Simulation summary

We ran r2SCAN on SnNi6Te2 (I4mm) (remark: the magnetic order is undecided) and found that its max. atomic moment is 0.15 μB, its saturation magnetization is 0.02 T, its magnitude of the spin polarization at the Fermi level is 11 % and its energy advantage of parallel spin alignment over the best alternative arrangement is 0.0 meV per magnetic atom.
When aluminum monoselenide (P63/mmc) is calculated with optB86b-vdW, the heat of formation is -0.73 eV/atom.
Measurements on Cu2ZnGeS4 (Pmn21) find a band gap of 2.02 eV (wurtz-stannite, 300 K, indirect, average or recommended value). When wurtzite-stannite copper zinc germanium sulfide is calculated with TASK, the calculated energy gap is 1.40 eV.
When SrNaAs (P-62m) is calculated with HSE06, the calculated direct band gap is 1.57 eV and the calculated Eg^SOC is 1.52 eV.
We ran r2SCAN on Ir3Ru (I4/mmm) and found that its shear modulus is 247 GPa and its Young's modulus is 606 GPa.
Experimentally, Al4RhCeSi2 (P4/mmm) has an ordered moment of 1.14 μB (tetragonal KCu4S3 type, for Ce, 3.2 K, neutron powder diffraction). When Al4RhCeSi2 (P4/mmm) is calculated with r2SCAN (remark: the magnetic order is undecided), the max. atomic moment is 0.91 μB, the saturation magnetization is 0.08 T, the magnitude of the spin polarization at the Fermi level is 3 % and the energy advantage of parallel spin alignment over the best alternative arrangement is 0.0 meV per magnetic atom.
We ran r2SCAN+rVV10 on AuCa35N12Te18 (P1) (remark: the magnetic order is undecided) and found that its magnetization M is 0.02 μ_B/atom.
We ran r2SCAN with the RPA's correction on Pd3Zn (I4/mmm) and found that its average vacancy-set energy with RPA correction is 1.27 eV.
We ran RPA, on RPBE's structures on the (0001) surface of ZrB (R-3m) (sites: 1) and found that its RPA adsorption energy of H is -1.18 eV.
We ran r2SCAN on Be2C (Fm-3m) and found that its magnetization M is 0.00 μ_B/atom.
When the (001) facet of Rh3Ca2Si5 (C2/c) is calculated with r2SCAN, the WF is 3.95 eV.
When Pt2As2N (P-3m1) is calculated with r2SCAN, the magnetization M is 0.00 μ_B/atom.
When ordered Ga0.2Al0.8As (Imm2) is calculated with r2SCAN, the bulk modulus B is 75 GPa.
We ran r2SCAN on Ag2BaS2 (P-3m1) and found that its shear modulus is 20 GPa and its Young's modulus is 53 GPa.
We ran HSE06 on rubidium silver bismuth chloride (Fm-3m) and found that its calculated energy gap is 2.72 eV.
When the neutral Va_Ge defect in CaGeSe2 (R-3m) (Ge-rich) is calculated with r2SCAN+rVV10, the energy of formation is 0.98 eV.
We ran r2SCAN on the (01-12) facet of Tl2Hf5C3 (R-3m) and found that its WF is 3.71 eV.
When the (10-11) facet of Co17Zr2 (R-3m) is calculated with r2SCAN, the surface energy γ is 2.33 J/m².
In the lab, Mg0.25Zn0.75O (alloy, wurtzite, P63mc) shows a band gap of 3.8 eV (film, 300 K, optical absorption). We ran G0W0 with spin-orbit coupling on ordered Mg0.25Zn0.75O (Cm) and found that its calculated energy gap is 3.63 eV.
When GaMo2C MAX phase is calculated with PBEsol, the shear modulus is 106 GPa and the Young's modulus is 272 GPa.
When the (010) facet of TiZr2N2 (C2/m) is calculated with r2SCAN+rVV10, the WF is 3.47 eV.
When the Sn_Sb defect in Sr5Sb2O2 (Ima2) is calculated with r2SCAN+rVV10, against HSE06's band edges, the acceptor level position above Ev is 0.78 eV and the deepest defect transition level, from the nearer of the VBM and CBM is 0.78 eV.
When 1T-silicon ditelluride is calculated with optB86b-vdW, the volume is 27.7 Å3/atom.
We ran r2SCAN on the (210) surface of Gd2SiO5 (Pnma) and found that its surface energy γ is 0.53 J/m².
When SrSbS2F (P4/nmm) is calculated with HSE06+D3, the volume is 20.9 Å3/atom.
We ran r2SCAN on the (201) facet of magnesium niobate (P42/mnm) and found that its surface energy γ is 1.18 J/m².
We ran r2SCANh on barium tritelluride (P-421m) and found that its volume is 36.2 Å3/atom.
When GaSbSe3 (Cmc21) is calculated with r2SCAN+rVV10, the hydrogenic donor binding energy is 20.9 meV, the effective donor Bohr radius aD is 18.1 Å and the static relative permittivity εr screening a point charge is 19.5.
When Bi12PbO20 (I23) is calculated with a search for surface states (r2SCAN) (remark: may differ on a face or cut of like energy), the calculated surface electronic gap from a semilocal exchange-correlation functional is 2.03 eV.
When Cu2GdKP2 (P-3m1) is calculated with r2SCAN (remark: the magnetic order is undecided), the magnetization M is 1.17 μ_B/atom.
When wurtzite cadmium telluride (P63mc) is calculated with RPA on RPBE's orbitals, for r2SCAN+rVV10's lowest face, the surface energy γ (RPA) is 0.31 J/m².
As measured, ZnGeAs2 (I-42d) has a volume of 22.40 Å³/atom (diffraction). When chalcopyrite zinc germanium arsenide (I-42d) is calculated with HSE06, the volume is 22.8 Å3/atom.